{"compound": "KSnTe2", "space_group": "I4/mcm, tetragonal", "method": "r2SCAN meta-GGA", "density [g/cm³]": 4.85, "energy above competing phases [meV/atom]": 38, "cohesive energy [eV/atom]": 2.82, "states at Fermi level [per eV per atom]": 0.25}
{"compound": "rock-salt TiN", "space_group": "Fm-3m", "experiment": "band gap = 0 eV (rock-salt (B1), a metal, no gap)", "method": "r2SCANh", "computed band gap [eV]": 0.00}
{"compound": "Ba2NiScAsO3", "space_group": "P4/nmm, tetragonal", "method": "r2SCAN meta-GGA", "bulk modulus [GPa]": 90}
{"compound": "HfO2", "space_group": "P4_2/nmc, tetragonal", "experiment": "HfO2 (monoclinic, P21/c): smallest direct gap = 5.61 eV (powder, 300 K, diffuse reflectance); HfO2 (phase not stated): band gap = 5.8 eV", "method": "HSE06 hybrid DFT", "computed least direct gap [eV]": 6.43, "computed band gap with spin-orbit coupling [eV]": 6.35}
{"compound": "ThCu5Al7", "space_group": "Imm2, orthorhombic", "method": "r2SCAN meta-GGA", "magnetic moment [μB/atom]": 0.00}
{"compound": "Cu3Au-type Mn3Ge", "method": "r2SCAN meta-GGA", "density [g/cm³]": 7.11, "energy above competing phases [meV/atom]": 23, "states at Fermi level [per eV per atom]": 0.55}
{"compound": "Li2MgGeO4", "space_group": "Pmn21", "system": "no spin", "method": "r2SCAN+U", "formation energy [eV/atom]": -2.43}
{"compound": "YSi3", "space_group": "I4/mmm", "system": "interstitial Ni", "method": "DFT (PBEsol)", "binding energy of one added Ni atom [eV]": 1.16, "volume that one added Ni atom takes up [Å³]": 6.8, "change of the cell's net moment with one Ni atom added [μB]": 0.00}
{"compound": "Ir4Ge", "space_group": "Cmmm, orthorhombic", "method": "r2SCAN meta-GGA", "density [g/cm³]": 18.26, "energy above competing phases [meV/atom]": 298, "cohesive energy [eV/atom]": 6.31, "states at Fermi level [per eV per atom]": 0.90}
{"compound": "MgNi7Sn8(BO3)16", "space_group": "R-3, rhombohedral", "method": "r2SCAN+U", "bulk modulus [GPa]": 173}
{"compound": "hexagonal DyMnO3", "space_group": "P6_3cm, hexagonal", "method": "r2SCAN meta-GGA", "remark": "4f moments left out; the magnetic order is undecided", "largest atomic moment [μB]": 3.17, "magnetisation [T]": 0.25, "lead of parallel spins over the best other order [meV per magnetic atom]": -41}
{"compound": "FeIr2", "space_group": "Immm, orthorhombic", "system": "j: 1.0, double counting: fixed, kelvin: 600", "method": "r2SCAN+DMFT at 600 K with J = 1 eV and a fixed double counting", "magnetic ions' share of the states at the poorer edge of the gap by DMFT, taken as 0 if there is no gap or a wide band sets it [%]": 0.00}